DFT results

At the PET-OMAD-S (machine-learned potential) level, Sc5Al2N7 (space group R-3m) ((0001) biaxial strain, ε = +0.5%) shows an average lattice thermal conductivity at 300 K of 15.74 W m-1 K-1, a κL (⊥ c, 300 K) of 16.12 W m-1 K-1, a c-axis component of the lattice thermal conductivity tensor at 300 K of 14.97 W m-1 K-1 and a direction-averaged lattice contribution to the thermal conductivity at 300 K with every element isotopically pure of 15.74 W m-1 K-1.
According to BEEF-vdW, CaLa2Li3 (space group P4/mmm) has a ΔHf of 0.09 eV/atom.
At the SCAN+rVV10 level, Pb2SbI (space group R-3m) shows a volume per atom of 35.1 Å³/atom.
According to DFT-r2SCAN, EuCo2P2 (space group I4/mmm) (remark: doubtful: it relaxed to a cell whose proportions differ from the given one's by over 8%) has a net spin moment of 1.64 Bohr magnetons per atom.
According to DFT-PBEsol, ordered Cd0.6Hg0.4Se0.2Te0.8 (space group R3m) ((10-10) biaxial strain, ε = -2.4%) (remark: without LO-TO splitting) has an ω_max(Γ) of 168 cm⁻¹.
According to PET-OMAD-S (machine-learned potential), La3In2 (space group Immm) ((010) biaxial strain, ε = -3.6%) has a volume per atom of 29.0 Å³/atom.
According to DFT-PBEsol, ordered Cd0.6Zn0.4S0.8Se0.2 (space group R3m) (uniaxially strained by -1.5% along [11-20], zero transverse strain) (remark: without LO-TO splitting) has an ω_max(Γ) of 336 cm⁻¹.
At the GFN1-xTB (tight binding) level, ordered Si0.5Ge0.5 (space group P63mc) ((10-10) biaxial strain, ε = +0.5%) (remark: without LO-TO splitting) shows an ω_max(Γ) of 331 cm⁻¹. In the lab, Si0.5Ge0.5 (diamond-type random alloy, Fd-3m) shows a highest zone-centre phonon of 490 cm⁻¹ (film, 300 K, Raman scattering).
At the LDA+SOC level, V6IrAu (space group Pm-3) shows a N(E) within ~0.2 eV of EF of 1.133 states/eV per atom.
According to PBEsol+DMFT, ZrVNb2N4 (space group Pmm2) has a highest long-lived on-site d-electron moment in the paramagnetic (PM) phase of 0.247 Bohr magnetons, a max. instantaneous d moment of 1.721 Bohr magnetons and a quasiparticle mass renormalization of 1.182.
At the DFT-HSE06 level, Sc2As (space group P-62m) shows a ΔHf of -1.08 eV/atom.
According to DFT-r2SCAN, cubic BaZrO3 (space group Pm-3m) has a static k value of 54.1. As measured, it has a static permittivity of 43 (perovskite, 298 K).
According to WC, LiCdPO4 (space group I-4) has a ΔHf of -2.03 eV/atom.
At the GW (G0W0@HSE06) level, YScIn2N4 (space group Pmm2) (-3% uniaxial strain along [001], other dimensions held) shows a calculated energy gap of 2.77 eV.
At the PET-OMat-S (machine-learned potential) level, Ti3Ta2NbMn3Ru3 (space group Cmm2) shows a lowest Γ-point phonon frequency excluding acoustic modes (imaginary reported as negative) of 110.5 cm⁻¹.
At the r²SCAN+rVV10 level, MnFeNi4 (space group Pmmm) shows a net spin moment of 1.53 Bohr magnetons per atom.
At the PBEsol+D3 level, HgGaS2 (space group I4/mcm) (lattice fixed to that of InGaS2) shows a N(E) within ~0.2 eV of EF of 0.314 states/eV per atom.
At the DFT-HSE06 level, NbAsP (space group P4/nmm) (on the lattice of HfAsP) shows a calculated energy gap of 0.00 eV.
At the DFT-HSE06 level, Ti2As (space group P-62m) shows a calculated energy gap of 0.00 eV.
At the DFT (LDA) level, K2AlF5 (space group P4/mmm) shows a ΔHf of -3.60 eV/atom.
At the PET-OMAD-S (machine-learned potential) level, Hf3Au (space group Pm-3n) shows a ΔHf of -0.32 eV/atom.
At the DFT-PBEsol level, Ag2AlBS4 (space group I-4) shows a conduction-band effective mass of 0.23 m_0.
At the DFT-PBEsol level, Cs2Mg2CuAgSe4 (space group C2/m) shows a calculated energy gap of 2.13 eV.
At the DFT-r2SCAN level, YRuGa (space group P-6m2) shows a volume per atom of 19.5 Å³/atom.
According to DFT-r2SCAN, 2H-CuAlO2 (space group P63/mmc) (-1.5% [1-100] uniaxial strain) has a strain energy of 2.242 meV atom⁻¹ and an applied uniaxial stress (σ > 0 for tension) of -4.572 GPa.
According to WC, SiGe7 (space group R3) has a N(E) within ~0.2 eV of EF of 0.218 states/eV per atom.
At the MACE-MPA-0 (machine-learned potential) level, SrPt2GaAl (space group I-4m2) shows a ΔHf of -0.92 eV/atom.
At the DFT-r2SCAN level, HfW2NbSi4 (space group Pmm2) shows a calculated density of 9.974 g/cm³, a mean nearest-neighbor separation of 2.603 angstrom, a cell length a of 3.156 angstrom, a lattice parameter b of 8.012 angstrom, a c of 4.948 angstrom and a ⟨dNN⟩ (Hf site, 12-fold coordination) of 2.870 angstrom.
According to MS-B86bl, Lu2ZnTiO6 (space group R-3) (remark: doubtful) has a conduction-band effective mass of 1.76 m_0.
According to DFT-PBEsol, ordered Mg0.8Cd0.2Se (space group R3m) has an orientationally averaged effective hole mass (harmonic average) of 0.444 m_0, a VRH shear modulus G of 15.05 GPa, an aggregate Young's modulus Y (VRH) of 40.94 GPa, a second-order elastic constant C11 of 74.11 GPa and a second-order elastic constant C12 of 38.80 GPa.
At the DFT-r2SCAN level, Lu3ScSe3O4 (space group Amm2) (remark: doubtful: the k-mesh, or the interpolation on it, may be too coarse) shows an orientationally averaged effective hole mass (harmonic average) of 0.100 m_0.
At the DFT-PBEsol level, cubic BP ([001], [110] shear strain component = +1.5%) shows a lowest Γ-point phonon frequency excluding acoustic modes (imaginary reported as negative) of 802.1 cm⁻¹, an average ε∞ of 9.342, an average lattice thermal conductivity at 300 K of 497.4 W m-1 K-1, a direction-averaged lattice contribution to the thermal conductivity at 300 K with every element isotopically pure of 556.9 W m-1 K-1 and a long-wavelength refractive index n∞ averaged over polarisation directions of 3.056. Experimentally, unstrained BP (F-43m) has a refractive index of 3.3 (at 496 nm, 298 K, Brewster angle). Experimentally, unstrained BP (zinc-blende, F-43m) has an electronic permittivity of 8.2. Experimentally, unstrained BP (zincblende, F-43m) has a thermal conductivity of 4.6 W/(cm K).